| compound | symmetry | theory | atomic volume [A^3/atom] | observed |
|---|---|---|---|---|
| Cs4SiS4 | No. 137 | r2SCAN | 36.1 | - |
| KMgH3 | Pm-3m | r2SCAN | 12.7 | volume 13.04 Å³/atom (diffraction) |
| Sr2InOsO6 | No. 14 | r2SCAN | 13.1 | - |
| Sr3V2O7 | No. 139 | r2SCAN+U | 12.5 | - |
| Cd5Te4Se | P3m1 | r2SCAN+rVV10 | 33.3 | - |
| Hf3MnFe8 | No. 160 | r2SCAN | 14.0 | - |
| Cu3AsS4 | I-42m | r2SCAN | 18.1 | Cu3AsS4 (Pmn21): volume 18.37 Å³/atom (diffraction) |
| Rb3Au2Br | P4/mmm | r2SCAN | 34.8 | - |
| PbPo | Fm-3m | r2SCAN+rVV10 | 36.2 | volume 35.77 Å³/atom (diffraction) |
| LiHC2O2 | No. 2 | r2SCAN+rVV10 | 9.5 | volume 9.79 Å³/atom (120 K, diffraction) |
| Rb6Na2MnW6O24·12H2O | No. 166 | r2SCAN+U+rVV10 | 12.2 | - |
| Hf2Ni | No. 140 | r2SCAN | 17.7 | volume 17.95 Å³/atom (diffraction) |